GaAl2As3, thin (100)-oriented layer, parent-cubic {110} orientation, thickness of about 10 Å, with replacement of the outermost arsenic by antimony | r²SCAN (remark: doubtful) | theoretical smallest direct gap: 1.297 eV
hafnia(100) surface (P42/nmc), 5.4 Å thin film | HSE06@PBE | theoretical smallest direct gap: 4.297 eV; vs observed: bulk HfO2 (monoclinic, P21/c): smallest direct gap = 5.61 eV (powder, 300 K, diffuse reflectance)
SnSb2Te4 (R-3m), two-dimensional (2D) nanosheet, layer count 2 | r2SCAN+rVV10 | theoretical smallest direct gap: 0.468 eV
Hg3Se2Te(010) surface (Imm2), 13.6 Å thin film | PBE | theoretical smallest direct gap: 0.202 eV
GaAl2PAs2 (I-4m2), (100) surface, 6.0 Å film | HSE06@PBE | theoretical smallest direct gap: 1.311 eV
tellurium(0001) surface (P3121), 6.0 Å thin film | HSE06 | theoretical smallest direct gap: 1.159 eV; vs observed: bulk Te (hexagonal, P3121): band gap = 0.32 eV (electrical conductivity)
GaAlN2, (110) film, about 10 Å thick ({100} on the underlying cubic axes) | LDA | theoretical smallest direct gap: 1.275 eV
InGaPAs (R3m) | HSE06 | theoretical smallest direct gap: 0.867 eV
hafnium germanate(100) surface (Cmmm), 13.2 Å thin film | HSE06@PBE | theoretical smallest direct gap: 2.703 eV
HgZnS2(11-20) surface (P3m1), 5.9 Å thin film | HSE06@PBE | theoretical smallest direct gap: 2.805 eV
tungsten dioxide (P63/mmc), two-dimensional (2D) nanosheet, layer count 4 | rev-vdW-DF2 | theoretical smallest direct gap: 1.589 eV
aluminum arsenide, thin (110)-oriented layer, approximately 14 Å thick | PBE | theoretical smallest direct gap: 1.381 eV
MoSeTe (Pnma), two-dimensional (2D) nanosheet, 1L | HSE06 | theoretical smallest direct gap: 1.715 eV
BiScSTe2 (R3m), two-dimensional (2D) nanosheet, 1L | HSE06 | theoretical smallest direct gap: 1.338 eV
Sr2MgB2S6(100) surface (C2/m), 9.7 Å thin film | HSE06@PBE | theoretical smallest direct gap: 2.713 eV
HfSiO4 (Cmmm), (010) surface, 6.5 Å film | HSE06@PBE | theoretical smallest direct gap: 3.988 eV
Al6SbAs5(10-10) surface (P31m), 18.3 Å thin film | HSE06@PBE | theoretical smallest direct gap: 2.062 eV
Al2Si2O7(001) surface (C2/c), 4.4 Å thin film | r²SCAN | theoretical smallest direct gap: 4.491 eV
Hf2ZrSe6 (C2/m), two-dimensional (2D) nanosheet, layer count 2 | HSE06@PBE | theoretical smallest direct gap: 1.346 eV
LiSbO2 (P4mm), two-dimensional (2D) nanosheet, layer count 3 | PBE0@PBE | theoretical smallest direct gap: 3.527 eV
2H-SnS2 (P-3m1), sheet, 1 layer | PBE | theoretical smallest direct gap: 1.835 eV; vs observed: bulk SnS2 (P-3m1): smallest direct gap = 2.88 eV (optical measurement)
Ge2Si(100) surface (Pmn21), 4.0 Å thick hydrogen-passivated film | PBE | theoretical smallest direct gap: 2.108 eV
Na2Zn2S3(010) surface (P21/c), 10.6 Å thin film | HSE06@PBE | theoretical smallest direct gap: 3.462 eV; vs observed: bulk Na2Zn2S3 (C2/c): band gap = 3.6 eV (powder, diffuse reflectance)
CsHF2, (100) film, about 9 Å thick (on the ordered crystal's own axes) | HSE06 | theoretical smallest direct gap: 8.106 eV